DFT results

According to PBEsol, Br3FNa4 (space group Pm-3m) (remark: doubtful: the cell and its end members may not have kept one structure) has an energy of mixing from NaF and NaBr in the Fm-3m structure of 124.5 meV/atom. According to PBEsol, Cu2HgI4 (space group P-42m) has an energy of formation of -0.38 eV per atom. According to PBEsol, Na (space group Im-3m) (under biaxial strain of -1% in the (110) plane) (remark: doubtful) has a volume of 36.0 Å³ per atom. Experiment gives unstrained Na (Im-3m) a volume of 37.98 Å³/atom (78 K, diffraction). At the PBE+D3(BJ) level, CdCl2 (space group R-3m) (under biaxial strain of +2.4% in the (0001) plane) shows a volume of 25.4 Å³ per atom. As measured, unstrained CdCl2 (R-3m) has a volume of 24.94 Å³/atom (diffraction). At the PBEsol level, CsCl-type MoTa (in the WMo lattice) shows a bulk modulus of 303 GPa. At the PBEsol level, beta-MgPd3 (space group Pm-3m) (remark: doubtful) shows a mean Fermi velocity of 3.556 10⁵ m/s. At the PBEsol level, Cu2HfTa (space group P-6m2) shows a resistivity times mean free path, ρλ (mean over directions) of 10.10 10⁻¹⁶ Ω m², a resistivity times mean free path, ρλ (in the basal plane) of 9.987 10⁻¹⁶ Ω m², a resistivity times mean free path, ρλ (along c) of 10.32 10⁻¹⁶ Ω m², a Poisson's ratio (Hill average) of 0.378, a longitudinal speed of sound in a polycrystal of 3.892 km/s and a transverse speed of sound in a polycrystal of 1.724 km/s. At the PBEsol level, C4HfNb3 (space group Pm-3m) shows a density of states within about 0.4 eV of the Fermi level of 0.333 states/eV per atom, a shear modulus (Hill average) of 213.2 GPa, a Young's modulus (Hill average) of 518.6 GPa, a highest zone-centre vibration of the computed cell of 649.1 cm⁻¹, an energy of mixing from HfC and NbC in the Fm-3m structure of 2.425 meV/atom and a Poisson's ratio (Hill average) of 0.216. At the PBEsol level, CaAl2Si2-type As2BaMg2 (space group P-3m1) shows a volume of 26.5 Å³ per atom. At the PBEsol level, NbTaW2 (space group P4/mmm) shows an energy of formation of -0.07 eV per atom. According to WC, ZrNb3C4 (space group Pmmm) has a density of states within about 0.2 eV of the Fermi level of 0.365 states/eV per atom. At the PBEsol level, O4SiZr (space group I4_1/amd) shows an elastic constant C33 of 465.4 GPa, an elastic constant C44 of 103.8 GPa, a Poisson's ratio (Hill average) of 0.301, a longitudinal speed of sound in a polycrystal of 8.760 km/s, a transverse speed of sound in a polycrystal of 4.678 km/s and an elastic Debye temperature of 701.1 K. Experiment gives it a C33 of 490.8 GPa (single crystal, 295 K, adiabatic), a C44 of 113.6 GPa (zircon, single crystal, set iii of three), a Poisson's ratio of 0.25 (zircon, 298 K), a longitudinal speed of sound of 8.935 km/s (zircon, single crystal, 298 K, Hill average from single-crystal elastic constants, ultrasonic pulse), a transverse speed of sound of 4.828 km/s (zircon, single crystal, 298 K, Hill average from single-crystal elastic constants, ultrasonic pulse) and a Debye temperature of 725 K (zircon, derived from elastic constants). According to r2SCAN+rVV10, zircon-type AsO4Sc (space group I4_1/amd) (remark: doubtful: it includes the strain energy of another functional's geometry) has an energy of formation of -2.56 eV per atom. According to PBEsol, Co2P (space group Fm-3m) has a mean Fermi velocity of 4.983 10⁵ m/s, a shear modulus (Hill average) of 117.3 GPa, a Young's modulus (Hill average) of 304.1 GPa, an elastic constant C11 of 468.2 GPa, an elastic constant C12 of 137.8 GPa and an elastic constant C44 of 93.09 GPa. At the LDA level, Mg2N2Sr (space group P-3m1) (+0.8% [11-20] uniaxial strain) shows a calculated band gap of 1.82 eV. According to PBEsol, Bi-I has an elastic constant C44 of 10.74 GPa, a Poisson's ratio (Hill average) of 0.334, a longitudinal speed of sound in a polycrystal of 2.409 km/s, a transverse speed of sound in a polycrystal of 1.202 km/s and an elastic Debye temperature of 123.5 K. As measured, it has a C44 of 10.8 GPa (trigonal, single crystal, 293 K), a Poisson's ratio of 0.33 (α-As type), a longitudinal speed of sound of 2200 m/s (polycrystal), a transverse speed of sound of 1140 m/s, or 1.14 km/s (α-As type) and a Debye temperature of 120 K (approximate value).